Simulation summary

According to HSE06, Ag6Au2In [Immm] (on the lattice of Cu2Ag6In) has a density of states N(E) averaged over approximately E_F ± 0.2 eV of 0.229 states/eV per atom.

At the rMS-RPBEl level, YPd₂Zn [Pmma, No. 51] shows a volume per atom of 19.0 Å³ per atom.

According to PBEsol, Ta9Ir [C2/m] (+1% uniaxial strain along [010]) has a volume per atom of 17.2 Å³ per atom.

According to rVV10, C₄H₅N₃O₂ [P1, No. 1] (+1.5% uniaxial strain along [100]) has a volume per atom of 9.3 Å³ per atom. Experiment gives unstrained C4H5N3O2 (P1) a volume of 9.69 Å³/atom (105 K, diffraction).

At the SevenNet-0 (machine-learned potential) level, K₂BaPtO₄ [I4̄m2, No. 119] (+2% biaxial strain in the (001) plane) shows a volume per atom of 19.2 Å³ per atom.

According to HSE06, Zn2NF [Fd-3m] has a theoretical smallest direct gap of 0.748 eV.

According to PBEsol, HfZrO4 [I41/a] (-1% biaxial strain in the (001) plane) (remark: without LO-TO splitting) has a highest optical phonon frequency at Γ of 716 cm-1.

At the PBEsol level, BaSbAsO₆ [P3̄1m, No. 162] shows a theoretical smallest direct gap of 2.806 eV.

At the r2SCAN level, In5AlGa2PAs7 [Pm] (-3% biaxial strain in the (100) plane) shows a volume per atom of 24.9 Å³ per atom.

According to PET-OMat-S (machine-learned potential), ZnPb₂SnS₄ [C2/m, No. 12] (remark: doubtful: it relaxed to a cell whose proportions differ from the given one's by over 8%) has a Hill shear modulus of 16.92 GPa, a polycrystalline Young's modulus (Hill) of 40.91 GPa, a ν_VRH of 0.209, a speed of sound (longitudinal, polycrystalline) of 2.796 km/s, a polycrystalline transverse sound velocity of 1.696 km/s and a θ_D from the mean sound velocity of 189.2 K.

According to PBEsol, YCo₂Zn [Pmma, No. 51] has a volume per atom of 15.5 Å³ per atom.

According to PBEsol, CaAg2Si2 [I4/mmm] (+1.2% biaxial strain in the (100) plane) has a theoretical band gap of 0.00 eV.